Calculated properties

[PBE] rock-salt NZr: volume per atom = 12.1 Å³/atom [measured: volume 11.99 Å³/atom (diffraction)]
[r2SCAN+D3] Cs3Bi2I6Cl3 (P-3m1): volume per atom = 42.2 Å³/atom
[vdW-DF-cx] magnesite (CMgO3): volume per atom = 9.4 Å³/atom [measured: volume 9.29 Å³/atom (diffraction)]
[optB86b-vdW] rhombohedral Sb (R-3m, #166): volume per atom = 31.0 Å³/atom [measured: volume 30.21 Å³/atom (299 K, diffraction)]
[PBE] NaAl11O17 (P63/mmc): volume per atom = 10.9 Å³/atom [measured: volume 10.53 Å³/atom (diffraction)]
[PBE] Cu6La4MnS10 (P-1, #2): volume per atom = 19.5 Å³/atom [measured: volume 19.36 Å³/atom (diffraction)]
[PBE+U] Cr2O12S3 (R-3, #148): volume per atom = 12.9 Å³/atom [measured: volume 12.30 Å³/atom (diffraction)]
[SCAN] O29W10 (P2/m, #10): volume per atom = 13.8 Å³/atom [measured: volume 13.67 Å³/atom (diffraction)]
[r2SCAN+rVV10] La4Ni3O10 (Cmce, #64): volume per atom = 12.1 Å³/atom [measured: volume 12.16 Å³/atom (diffraction)]
[HSEsol] CrP4 (C2/c): volume per atom = 15.2 Å³/atom
[vdW-DF2] α-As (remark: it relaxed far from the starting structure): volume per atom = 28.7 Å³/atom [measured: volume 21.53 Å³/atom (diffraction)]
[MS2] tetragonal TlSe (I4/mcm): volume per atom = 28.3 Å³/atom [measured: volume 28.02 Å³/atom (diffraction)]